First-principles data

compound, space group, functional, remark, formation energy from the elements [eV per atom], experiment
MgZn₄S₃Se₂, "R3m, #160", GGA-PBEsol, -, -0.86, -
PtGe, "F-43m, #216", SevenNet-0 (machine-learned potential), -, -0.11, "PtGe (Pnma): formation enthalpy = -91 kJ/mol, or -0.47 eV per atom (by direct synthesis calorimetry)"
H₁₂CuGeN₂O₆, "P-1, #2", r²SCAN+D3(BJ), -, -0.93, -
Ti₃Ta₂NbC₆, "P3m1, #156", SCAN, doubtful: it includes the strain energy of another functional's geometry, -0.84, -
CuSn₂SbCl₈, "P4mm, #99", rev-vdW-DF2, -, -0.78, -
Pd6AlBBi, P-6, r²SCAN, -, -0.39, -
AlB₂Sb₃, "Fmm2, #42", PET-MAD-S 1.6 (machine-learned potential), doubtful: it includes the strain energy of another functional's geometry, 0.75, -
Ga₆SbPSe₄, "C2/m, #12", GGA-PBE, -, -0.27, -
In₄SbAs₃, "P-43m, #215", GGA-PBEsol, -, -0.15, -
YHfZr₂, "P3m1, #156", LDA, doubtful: it includes the strain energy of another functional's geometry, 0.10, -
RuRh, Pm-3m, GGA-PBEsol, -, 0.56, -
InGa₃P₄, "R3m, #160", TPSS, doubtful: it includes the strain energy of another functional's geometry, -0.33, -